First-principles data

cubic GaMnPt2 (Fm-3m) | MS2 | electronic DOS in a window of about ±0.2 eV centered on the Fermi energy 0.469 states/eV per atom | average v_F 6.937 10⁵ m/s | spin polarization P close to the Fermi level -14.12 % | highest spin magnetic moment among all atomic sites 3.760 μ_B
orthorhombic W3Mo (Ama2) | EAM (force field) | cell volume per atom 16.6 Å^3/atom
rutile-type CoF2, -0.8% biaxial strain parallel to (001) | GGA-PBEsol (remark: without LO-TO splitting) | maximum zone-center phonon frequency (no LO-TO splitting) 476 1/cm
hexagonal AlLuSc2O6 (P-6m2), at a pressure of 16 GPa | GGA-PBE | theoretical direct gap E_g,dir 3.748 eV
trigonal In2SSe2 (P-3m1), +2% (0001) biaxial strain, out-of-plane dimension fixed | PBE+D3(BJ) (remark: doubtful: the gap is so narrow that the bands may be crossed or inverted) | theoretical band gap 0.10 eV
cubic ZrSeS (P2_13) | SevenNet-l3i5 (machine-learned potential) | cell volume per atom 22.6 Å^3/atom
K5NaSe3 (P-62m), on the lattice of Rb5NaSe3 | r2SCAN meta-GGA | average nearest-neighbor distance 3.141 Å | avg. 1NN shell distance (K site) 3.524 Å
orthorhombic Al2Zn3Ge3N8 (Cmm2), +2.25% biaxial strain parallel to (001) | PET-OMAD-S (machine-learned potential) | cell volume per atom 11.4 Å^3/atom
tetragonal ZnCd6S7 (I-4m2), -3% biaxial strain parallel to (110) | DFT-LDA | CBM effective mass 0.12 m_0
trigonal Mg2GeO4 (P-3m1), -1% biaxial strain parallel to (0001) | GGA-PBE | cell volume per atom 11.2 Å^3/atom; vs experimental value: unstrained Mg2GeO4 (Fd-3m): volume = 10.01 Å³/atom (diffraction)
NbSiCSn (Pmm2) | rev-vdW-DF2 | cell volume per atom 17.0 Å^3/atom
rhombohedral BiSbTe3 (R3m), +0.75% uniaxial deformation along [11-20] | PBE+D3(BJ) | cell volume per atom 32.6 Å^3/atom
cubic NiSi (F-43m), at a pressure of 12 GPa | r2SCAN meta-GGA (remark: without LO-TO splitting) | maximum zone-center phonon frequency (no LO-TO splitting) 435 1/cm; vs experimental value: NiSi (Pnma): highest zone-centre phonon = 398 cm⁻¹ (film, Raman scattering at room temperature)
orthorhombic SnGeSe2 (Pmc2_1) | rev-vdW-DF2 | cell volume per atom 25.4 Å^3/atom
monoclinic Al6NbV (C2/m), at a pressure of 8 GPa | vdW-DF | cell volume per atom 14.9 Å^3/atom
rhombohedral Bi2InScO6 (R3) | r2SCAN meta-GGA | length of lattice vector a 5.809 Å | unit-cell edge length c 14.54 Å | mass density 7.901 g/cm3 | average nearest-neighbor distance 2.132 Å | min. O–1NN distance 2.067 Å | first-shell O bond distance (max.) 2.543 Å